DFT results

Task: estimate the r2SCAN+U result for LiAl2Cr3O8 (R3m, rhombohedral).
Answer: volume per atom 10 Å^3/atom

Task: estimate the PBE result for orthorhombic CdP2.
Answer: calculated minimum direct energy gap 1.67 eV
In the lab, CdP2 (P43212) shows a band gap of 2.02 eV (single crystal, 293 K).

Q: What does r2SCAN+U give for Hf2VF10 (Pmmm)?
A: The maximum atomic magnetic moment μ_max is 2.24 Bohr magnetons, the volume magnetization μ_0M is 0.00 T and the ferromagnetic stabilization energy relative to the lowest competing magnetic order is -20 meV per magnetic atom.

Q: What does r2SCAN give for MgFeNi2B2 (P62, hexagonal) (spin-restricted)?
A: The formation energy is -0.2 eV/atom.

Task: estimate the r2SCAN+rVV10 result for AlAsO3 (P6322, hexagonal).
Answer: formation energy -2.3 eV/atom

Task: estimate the r2SCAN+rVV10 result for V2SBrCl (P-3m1, trigonal).
Answer: maximum atomic magnetic moment μ_max 2.40 Bohr magnetons, volume magnetization μ_0M 0.00 T and ferromagnetic stabilization energy relative to the lowest competing magnetic order -145 meV per magnetic atom

Task: estimate the PBE0 result for Ba2Mg(CO3)2(C2O4) (P-1).
Answer: calculated minimum direct energy gap 5.80 eV and crystallographic density D_x 3.85 g/cm³

Q: What does optB86b-vdW give for Si2HBr (P3m1, trigonal)?
A: The volume per atom is 22 Å^3/atom.

Task: estimate the HSEsol result for Si2As2Se7 (Imm2).
Answer: formation energy -0.3 eV/atom

Q: What does r2SCAN give for NbVMoO8 (Cm)?
A: The magnetization M is 0.0 μB per atom.

Q: What does r2SCAN+rVV10 give for TlReOCl5 (Ama2, orthorhombic)?
A: The maximum atomic magnetic moment μ_max is 0.30 Bohr magnetons, the volume magnetization μ_0M is 0.00 T and the ferromagnetic stabilization energy relative to the lowest competing magnetic order is -7.9 meV per magnetic atom.

Task: estimate the HSE06 result for Ac2ThSnSe3 (Cc, monoclinic).
Answer: calculated band gap E_g 0.6 eV

Q: What does HSE06 give for BiOF (Pnma, orthorhombic)?
A: The calculated minimum direct energy gap is 4.63 eV.
Experiment gives BiOF (matlockite (PbFCl) type, P4/nmm) a band gap of 3.6 eV.

Q: What does r2SCAN+U give for CeNiCl6 (R-3, rhombohedral)?
A: The crystallographic density D_x is 3.38 g/cm³ and the energy relative to competing phases is 60 meV per atom.

Q: What does r2SCAN give for Gd2OCl4 (P21/m, monoclinic)?
A: The crystallographic density D_x is 4.84 g/cm³, the energy relative to competing phases is 43 meV per atom and the E_coh per atom is 5.19 eV/atom.

Q: What does r2SCAN give for Gd2B3 (Cmcm)?
A: The formation energy is -0.4 eV/atom.

Q: What does r2SCAN give for BaCa3 (P4/mmm, tetragonal)?
A: The magnetization M is 0.0 μB per atom.

Task: estimate the r2SCAN result for Na2OsTaO6 (C2/m, monoclinic).
Answer: maximum atomic magnetic moment μ_max 1.21 Bohr magnetons, volume magnetization μ_0M 0.00 T, magnitude of the spin polarization at the Fermi level 0.0 % and ferromagnetic stabilization energy relative to the lowest competing magnetic order -175.7 meV per magnetic atom

Q: What does DD-r2SCANH with spin-orbit coupling give for GaNbO4 (P2/c)?
A: The offset of the lowest direct gap above the band gap computed with DD-r²SCANH is 0.13 eV.

Q: What does r2SCAN give for Co2ICl3 (C2)?
A: The calculated band gap E_g is 1.9 eV.

Task: estimate the r2SCAN result for BaMnSbAs (Cmcm, orthorhombic).
Answer: magnetization M 0.0 μB per atom

Q: What does r2SCAN+rVV10 give for Cs7Mn2Br11 (C2/m, monoclinic)?
A: The maximum atomic magnetic moment μ_max is 4.36 Bohr magnetons, the volume magnetization μ_0M is 0.00 T and the ferromagnetic stabilization energy relative to the lowest competing magnetic order is -54 meV per magnetic atom.

Task: estimate the r2SCAN result for Sc3In3Sn4 (Amm2, orthorhombic).
Answer: G 34 GPa and elastic modulus (E) 87 GPa

Q: What does r2SCAN+U give for AgCrF5 (Pmmm, orthorhombic)?
A: The maximum atomic magnetic moment μ_max is 2.37 Bohr magnetons, the volume magnetization μ_0M is 0.00 T, the magnitude of the spin polarization at the Fermi level is 0.0 % and the ferromagnetic stabilization energy relative to the lowest competing magnetic order is -46.4 meV per magnetic atom.

Task: estimate the r2SCAN+rVV10 result for ZrWTe (P4/nmm, tetragonal).
Answer: magnetization M 0.0 μB per atom

Q: What does an optimally tuned hybrid with spin-orbit coupling give for Sr2BiTaO6 (P21/c, monoclinic)?
A: The calculated band gap E_g is 3.3 eV.

Q: What does HSE06 give for CsCl-type MgTe?
A: The volume per atom is 25 Å^3/atom.
Experiment gives MgTe (P63mc) a volume of 33.00 Å³/atom (diffraction).

Task: estimate the r2SCAN result for Sr8Fe2O7N2 (C2/m, monoclinic).
Answer: formation energy -2.3 eV/atom

Task: estimate the r2SCAN result for Li3Nd2ErSe2S4(01-14) (P-3m1, trigonal).
Answer: surface energy σ 0.5 J/m^2

Task: estimate the HSE06 result for GeO2 (Pnnm, orthorhombic).
Answer: calculated band gap E_g 4.6 eV
In the lab, GeO2 (rutile, P42/mnm) shows a band gap of 4.68 eV.

Q: What does PBE give for Ca2ScTe3 (P63/mcm)?
A: The magnetization M is 0.0 μB per atom.

Task: estimate the r2SCAN result for W3CoB (Cmcm) (no spin).
Answer: G 108 GPa and elastic modulus (E) 290 GPa